According to DFT-r2SCAN, CdCuAg4 (space group C2/m) has a calculated band gap of 0.0 eV.
At the DFT-PBEsol level, PbSn2ZnSe3S (space group Cm) shows a calculated band gap of 0.6 eV.
At the SOGGA level, orthorhombic VW3 (space group Immm) shows a calculated band gap of 0.0 eV.
According to evGW@r²SCAN, monoclinic ordered Na0.5Li0.5AuF4 (space group C2/m) (+3.6% biaxial strain in the (001) plane, other dimensions held) has a calculated band gap of 8.2 eV.
According to DFT-HSE06, monoclinic Al2CdSe2Te2 (space group C2) has a calculated band gap of 2.4 eV.
According to BEEF-vdW, monoclinic F8MgO2PV (space group Cm) has a calculated band gap of 1.9 eV.
According to DFT-HSE06, trigonal AsLaMnO6 (space group P312) (on the lattice of LaMnSbO6) has a calculated band gap of 3.5 eV.
As measured, unstrained O2Sn (rutile, P42/mnm) has a band gap of 3.8 eV (powder, UV-vis-NIR diffuse reflectance). At the DFT-PBEsol level, cassiterite (O2Sn) (+2.4% uniaxial strain along [001]) shows a calculated band gap of 0.7 eV.
Experiment gives unstrained Ag (Fm-3m) a band gap of 0 eV (a metal, no gap). At the DFT-r2SCAN level, 3C-Ag (+2% uniaxial strain along [110]) shows a calculated band gap of 0.0 eV.
Measurements on SZn (P63mc) find a band gap of 3.84 eV (6H). At the DSH level, 6H-SZn shows a calculated band gap of 4.1 eV.
Measurements on unstrained Ga2Se3 (Cc) find a band gap of 2.28 eV (optical absorption edge). According to PBEsol+D3(BJ), Ga2Se3 (space group I41md) (+2.4% biaxial strain in the (001) plane, other dimensions held) has a calculated band gap of 1.7 eV.
According to evGW0@r²SCAN, tetragonal ordered Ba0.5Ca0.5Se (space group P4/mmm) has a calculated band gap of 3.5 eV.
At the DFT-PBEsol level, cubic CuLaSn (space group F-43m) shows a calculated band gap of 0.0 eV.
At the DFT-HSE06 level, orthorhombic ordered Mo1.5W0.5N (space group Pmm2) (+1% uniaxial strain along [001]) shows a calculated band gap of 0.0 eV.
According to DD-RSH-CAM+SOC, rhombohedral ordered Mg0.4Cd0.2Zn0.4Se (space group R3m) (on the lattice of Mg2CdZn2S5) has a calculated band gap of 3.2 eV.
At the DFT-HSE06 level, monoclinic Ge2InO7Sc (space group C2) shows a calculated band gap of 4.8 eV.
At the r²SCANh level, rhombohedral C2SiTi (space group R3m) (at 1.5 GPa) shows a calculated band gap of 2.1 eV.
According to HISS, monoclinic CaLaPt4 (space group C2/m) has a calculated band gap of 0.0 eV.
At the MS2 level, trigonal C4HfNbSi2 (space group P3m1) shows a calculated band gap of 0.0 eV.
According to SCAN, orthorhombic ordered Mg0.5Zn0.5ThN2 (space group Pmm2) has a calculated band gap of 0.9 eV.
At the DFT-PBEsol level, orthorhombic BGaIn2PSb3 (space group Pmm2) shows a calculated band gap of 0.0 eV.
At the DFT-HSE06 level, cubic GaPt6Sb (space group Fm-3m) shows a calculated band gap of 0.0 eV.
At the HISS level, trigonal Mg2N2Zr (space group P-3m1) shows a calculated band gap of 0.0 eV.
According to HISS, hexagonal LuN2V (space group P6_3/mmc) has a calculated band gap of 0.0 eV.
According to DFT-HSE06, orthorhombic ordered Cd0.25Zn0.75Se0.25Te0.75 (space group Amm2) has a calculated band gap of 1.8 eV.
At the DFT-r2SCAN level, Na2PtI6 (space group R-3) (-1.5% uniaxial strain along [11-20]) shows a calculated band gap of 1.2 eV.
Experimentally, AlCuSe2 (I-42d) has a band gap of 2.67 eV (direct). According to r²SCAN+D3(BJ)-ATM, chalcopyrite AlCuSe2 (space group I-42d) has a calculated band gap of 1.6 eV.
Measurements on InSe (γ, R3m) find a band gap of 1.25 eV (single crystal, 298 K, PL peak energy, exfoliated multilayer flake about 20 nm thick, photoluminescence). According to LC-ωPBE, orthorhombic InSe (space group Pnnm) has a calculated band gap of 5.8 eV.
At the DD-RSH-CAM level, Bi2O2S (space group P-3m1) shows a calculated band gap of 2.4 eV.
According to DFT-HSE06, triclinic Ga2SSe2TeZn (space group P1) has a calculated band gap of 2.3 eV.
At the DFT-HSE06 level, monoclinic CuInSe3Sr (space group P2_1/m) shows a calculated band gap of 1.1 eV.
At the DFT-HSE06 level, cubic Cs2F6KMo (space group Fm-3m) shows a calculated band gap of 4.1 eV.